Computed values

| compound | symmetry | case | method | remark | result | experiment |
|---|---|---|---|---|---|---|
| cubic TaRuAs | F-43m, No. 216 | - | r2SCAN meta-GGA | - | formation enthalpy -0.5 eV per atom | - |
| CaHgCl2 | R-3m | - | PET-OMat-S (machine-learned potential) | doubtful: it relaxed to a cell whose proportions differ from the given one's by over 8% | cell volume per atom 38 Å³/atom | - |
| monoclinic ordered PbSnS1.5Se0.5 | Cm, No. 8 | - | SevenNet-l3i5 (machine-learned potential) | - | cell volume per atom 27 Å³/atom | - |
| tetragonal InAsS4 | I-4, No. 82 | - | HLE17 | - | direction-averaged hole mass m_h (harmonic mean) 1.319 m_e | - |
| tetragonal BaSiCl4F2 | I4/mmm, No. 139 | - | AM05 | - | cell volume per atom 30 Å³/atom | - |
| Zr2Pt2GeSn | R3m | - | GGA-PBEsol | - | B_0 152 GPa | - |
| monoclinic Cu2SiS3 | Cc, No. 9 | (001) in-plane biaxial strain of +1.5% | B3LYP | - | computed smallest direct gap 2.792 eV | unstrained Cu2SiS3 (Cc): band gap = 2.56 eV (powder) |
| tetragonal FePdPt2 | P4/mmm, No. 123 | - | GGA-PBEsol | - | electronic density of states near the Fermi level (within about 0.4 eV) 1.077 states/eV per atom; spin polarization around the Fermi energy -41.93 %; maximum zone-centre vibrational frequency of the computational cell 241.8 1/cm; maximum atom-resolved spin moment 3.261 μB; mixing energy relative to FePt3 and FePd3 in the Pm-3m structure -8.339 meV atom⁻¹ | - |